Simulation summary

DFT-PBEsol gives GeSiO4 [P321] an average volume per atom of 16.8 Å³ per atom.
DFT-PBEsol gives the lead zirconium tin oxide Pb2ZrSnO6 [R3m] (under an applied pressure of 7.5 GPa) an average volume per atom of 13.5 Å³ per atom.
PET-OMAD-S (machine-learned potential) predicts that tetragonal tungsten trioxide [P4/ncc] ((100) biaxial strain, ε = +1.5%) has an average volume per atom of 14.0 Å³ per atom. When unstrained WO3 (P4/ncc) is measured, the volume is 13.74 Å³/atom (diffraction).
SCAN predicts that CuAu-ordered GaAlN2 [P-4m2] (-2% biaxial strain in the (001) plane) has an average volume per atom of 10.8 Å³ per atom.